First-principles data

[MN15] YSeCl (space group Pmmn), on the lattice of YSCl: computed VBM–CBM gap = 4.4 eV
[PBEsol] YGaCO (space group P6_3mc): computed VBM–CBM gap = 1.6 eV
[r2SCAN-L] Zr3In2 (space group R-3m): computed VBM–CBM gap = 0.0 eV
[BEEF-vdW] TaNb (space group Pmm2): computed VBM–CBM gap = 0.0 eV
[r2SCAN+D3(BJ)] LaAg3O4 (space group Pm-3n), on the lattice of LaCu3O4: computed VBM–CBM gap = 0.0 eV
[DSH] Sr2SiS4 (space group Ama2): computed VBM–CBM gap = 5.2 eV; vs observed: Sr2SiS4 (monoclinic P21/m): band gap 4.35 eV (powder, diffuse reflectance)
[LDA] K3MnCl5 (space group I4/mcm), spins alternating (101) planes: computed VBM–CBM gap = 2.5 eV
[TASK] V5W3Pd4 (space group I4mm), I4mm order with 50% unlike pairs: computed VBM–CBM gap = 0.0 eV
[r2SCAN] LaHgPb (space group P6_3mc): computed VBM–CBM gap = 0.0 eV
[vdW-DF-cx] Y2Ag (space group P-62m), at 2 GPa: computed VBM–CBM gap = 0.0 eV
[LAK] CsTl2NbS4 (space group I-42m): computed VBM–CBM gap = 3.0 eV
[PBEsol] GeHfO3 (space group Pm-3m), at 6 GPa: computed VBM–CBM gap = 1.5 eV
[PBEsol+DMFT] CuGeF4 (space group C2/c), on the lattice of MnGeF4: computed VBM–CBM gap = 4.2 eV
[HISS] C30H10F6N2O4S2 (space group P21/c): computed VBM–CBM gap = 1.7 eV
[PBEsol] Zn2Co2CuO5 (space group Amm2): computed VBM–CBM gap = 0.0 eV
[r2SCAN] Lu2Si2O7 (space group C2/m), +1.12% shear strain between [001] and [010]: computed VBM–CBM gap = 5.3 eV; vs observed: unstrained Lu2Si2O7 (C2/m): optical gap 7.15 eV (10 K, exciton peak in synchrotron VUV luminescence excitation)
[HSE06] CrTi2NbN4 (space group Cm), spins up-up-down: computed VBM–CBM gap = 0.0 eV
[rVV10] C20H16Br2 (space group P-1), +1.5% biaxial strain in the (001) plane, other dimensions held: computed VBM–CBM gap = 2.9 eV
[r2SCAN] W3ReO12 (space group I4mm): computed VBM–CBM gap = 0.0 eV
[r2SCAN] TiNb4 (space group C2/m), +1.6% uniaxial strain along [100], other dimensions held: computed VBM–CBM gap = 0.0 eV
[r2SCAN] TaNb3AsP3 (space group Cm): computed VBM–CBM gap = 0.0 eV
[r2SCAN] Sn3GeSe8 (space group P-3m1): computed VBM–CBM gap = 0.5 eV
[HSE06] In3Al2P3Sb2 (space group Imm2): computed VBM–CBM gap = 1.2 eV
[rev-vdW-DF2] InB3N2As2 (space group P-6m2): computed VBM–CBM gap = 0.0 eV
[DD-r2SCANH] Rb2SnH5F (space group I4mm), +1.5% uniaxial strain along [100]: computed VBM–CBM gap = 4.5 eV
[HSE06] SnGe2 (space group P6_222): computed VBM–CBM gap = 0.0 eV
[mBEEF] Pt2Ir3Al5 (space group P4/mmm): computed VBM–CBM gap = 0.0 eV
[r2SCAN] GaIn5As3Sb3 (space group Pmm2), +3.6% uniaxial strain along [100], other dimensions held (remark: doubtful: the gap is so narrow that the bands may be crossed or inverted): computed VBM–CBM gap = 0.0 eV
[r2SCAN-L] SrMgAg5 (space group I-4m2): computed VBM–CBM gap = 0.0 eV
[HSE06] CdHg3Zn4Se8 (space group P3m1): computed VBM–CBM gap = 0.7 eV
[CAM-B3LYP] C16H11ClO (space group P1): computed VBM–CBM gap = 5.8 eV
[HSE12] AgInTe2 (space group I-42d), at 4 GPa: computed VBM–CBM gap = 1.5 eV; vs observed: AgInTe2 (I-42d) at ambient pressure: band gap 1.03 eV